Computed values

[DFT (PBEsol)] cubic GeTe (space group Fm-3m): volume = 25.6 Å³ per atom [observed: volume = 27.27 Å³/atom (diffraction)]
[PET-OMat-S (machine-learned potential)] TaIrSi2 (space group Pmn21): volume = 14.5 Å³ per atom
[DFT-LDA] HfZrCN (space group Cm), -0.8% [100] uniaxial strain: lattice constant a = 10.59 Å, lattice constant b = 3.228 Å, lattice constant c = 9.109 Å, density = 10.44 g/cm³, mean distance to the nearest neighbour = 2.258 Å, shortest distance from C to its first shell of neighbours = 2.244 Å
[PBE+D3(BJ)] Mo₄SSe₇ (space group P3m1), -1% equibiaxial strain in (0001): lattice constant a = 3.228 Å, lattice constant c = 25.39 Å, density = 7.018 g/cm³, mean distance to the nearest neighbour = 2.501 Å, shortest distance from Mo to its first shell of neighbours = 2.408 Å, longest distance from Mo to its first shell of neighbours = 2.527 Å
[DFT (PBE)] Bi3SbTe6, sheet, +2.4% uniaxial strain along a shortest lattice vector: lattice constant a = 4.494 Å, lattice constant b = 7.569 Å, mean distance to the nearest neighbour = 3.084 Å, height between the outermost atoms = 7.479 Å, shortest distance from Te to its first shell of neighbours = 2.968 Å, longest distance from Te to its first shell of neighbours = 3.302 Å
[PET-OMat-S (machine-learned potential)] MgFeO2 (space group R-3m), +3% uniaxial strain along [1-100]: volume = 10.3 Å³ per atom
[PBE+D3(BJ)] Zr₂TiSnS₈ (space group P2/m), [100] axis strained by +1.5%, remaining dimensions unchanged: density of states within about 0.4 eV of the Fermi level = 0.130 states/eV per atom, energy relative to the unstrained cell = 1.744 meV/atom, uniaxial stress, positive in tension = 1.871 GPa
[DFT-LDA] Hf₄SSeTe₆, nanosheet, lattice fixed to that of Mo₄SSeTe₆: density of states within about 0.2 eV of the Fermi level = 0.435 states/eV per atom
[PET-MAD-S 1.6+D3(BJ) (machine-learned potential)] In₂GaN₃ (space group Cm), -2.4% [001] uniaxial strain: volume = 13.8 Å³ per atom
[rev-vdW-DF2] SnGe₃Te₄ (space group Pm), +3% equibiaxial strain in (001): energy relative to the unstrained cell = 11.24 meV/atom, mean in-plane stress, positive in tension = 1.996 GPa
[MACE-MPA-0 (machine-learned potential)] TiNb₂Mo₃Co₇ (space group R3m): formation energy = -0.13 eV per atom
[rSCAN] vacancy-ordered double perovskite rubidium hexachlorotellurate: volume = 30.0 Å³ per atom [observed: volume = 29.66 Å³/atom (diffraction)]